DFT results

[PBEsol] ZrC in P6/mmm: cell volume per atom = 13.3 Å^3/atom; vs measured: ZrC (Fm-3m): volume 12.98 Å³/atom (298 K, diffraction)
[MACE-MPA-0+D3(BJ) (machine-learned potential)] SiH3I in Cmc2_1, at p = 4 GPa: cell volume per atom = 15.4 Å^3/atom; vs measured: SiH3I (P21/c) at ambient pressure: volume 19.59 Å³/atom (diffraction)
[r2SCAN+rVV10+SOC] CaRh2TlSn in I4mm, at 5 GPa: cell volume per atom = 20.6 Å^3/atom
[PBEsol] CoSbS in P2_13: cell volume per atom = 15.9 Å^3/atom; vs measured: CoSbS (Pmn21): volume 17.15 Å³/atom (diffraction)
[vdW-DF2] PtNiCu2 in P4/mmm: cell volume per atom = 13.9 Å^3/atom
[optB88-vdW] 1T-PtS2 in P-3m1, +3% biaxial strain in the (10-10) plane: cell volume per atom = 20.0 Å^3/atom; vs measured: unstrained PtS2 (P-3m1): volume 18.26 Å³/atom (diffraction)
[r2SCAN] InGaTe2 in I4/mcm, -0.5% uniaxial strain along [100]: cell volume per atom = 30.6 Å^3/atom
[PBEsol] MgCdSTe in R3m: cell volume per atom = 28.2 Å^3/atom